DFT results

| crystal | space group | case | method | result | lab value |
|---|---|---|---|---|---|
| Mo2AlB2 (molybdenum aluminum boride) | Pmmn, #59 | - | r2SCAN | shear modulus 176 GPa; Young's modulus 429 GPa | - |
| Li2BaMg6Ti6O20 | R-3 | - | r2SCAN+U | magnetic moment 0.0 μB/atom | - |
| CsInSbTe | C2/c | - | r2SCAN+rVV10 | formation energy -0.7 eV/atom | - |
| ZnTiN2 (zinc titanium nitride) | P3m1, #156 | - | r2SCAN | volume 11 Å³/atom | - |
| SrCu2O4 (strontium copper oxide) | I4_1/a, #88 | - | r2SCAN+U | density 5.51 g/cm³; energy above competing phases -37 meV/atom | - |
| calcite-type FeBO3 | - | - | r2SCAN+U | bulk modulus 196 GPa | bulk modulus 223.5 GPa (trigonal, 298 K, adiabatic, Hill average from measured single-crystal stiffnesses, Brillouin scattering) |
| WN | Pm-3m | (100) surface | PET-MAD | adsorption energy of whole N2 by a learned potential, which relaxed the structures -1.06 eV | - |
| LiCd4Zn6InS12 | P2/m, #10 | - | r2SCAN+rVV10 | shear modulus 22 GPa; Young's modulus 57 GPa | - |
| intermetallic Mn3SnBi (0001) | R-3m, #166 | slab: large | RPBE | adsorption energy of H by RPBE -0.47 eV; adsorption energy of Cl by RPBE -1.34 eV; adsorption energy of H less that of Cl by RPBE 0.87 eV | - |
| SrY3Sc4S8 (strontium yttrium scandium sulfide) | P2/m, #10 | - | r2SCAN | computed band gap 0.0 eV | - |
| AlAsO4 | P-1, #2 | - | r2SCAN | volume 11 Å³/atom | AlAsO4 (P3121): volume 13.61 Å³/atom (173 K, diffraction) |
| ordered In0.5Al1.5O3 | R3, #146 | - | HSE06 | computed band gap 5.5 eV | - |
| CaCuSb (calcium copper antimonide) | P4/nmm, #129 | - | PBEsol | bulk modulus 59 GPa | - |
| Be2GeSiAs4 | Pc | - | r2SCAN+rVV10 | bulk modulus 82 GPa | - |
| BeSiN2 | P4_12_12, #92 | - | r2SCAN, without spin-orbit coupling, over all directions | electron effective mass 0.50 m_e | - |
| Lu3AuTa12O36 (lutetium gold tantalum oxide) | Pm, #6 | - | r2SCANh | formation energy -3.1 eV/atom | - |
| NiIn3V4O16 | C2/m | - | r2SCAN+U | formation energy -2.1 eV/atom | - |
| CaYSi2Te6 (20-1) | P2_1, #4 | - | r2SCAN+rVV10 | work function 5.0 eV | - |
| Sr10PbBi4HfO24 | P-1, #2 | - | HSE06 | computed band gap 2.5 eV | - |
| CrTi23O48 (chromium titanium oxide) | P1, #1 | (001) surface, on: anion | r2SCAN+U | adsorption energy of H on an anion -1.34 eV | - |
| Y3SiN4H | I4/mcm, #140 | - | r2SCAN | shear modulus 117 GPa; Young's modulus 285 GPa | - |
| Na2HgSe2 | C2/m | neutral Se vacancy | r2SCAN+rVV10 | change of the net moment by a vacancy 0.00 μB | - |
| Ti4PbC3 | P63/mmc | - | r2SCAN | bulk modulus 175 GPa | - |
| Tl2Se (thallium selenide) | P6_3/mmc, #194 | - | r2SCAN+rVV10 | volume 32 Å³/atom | - |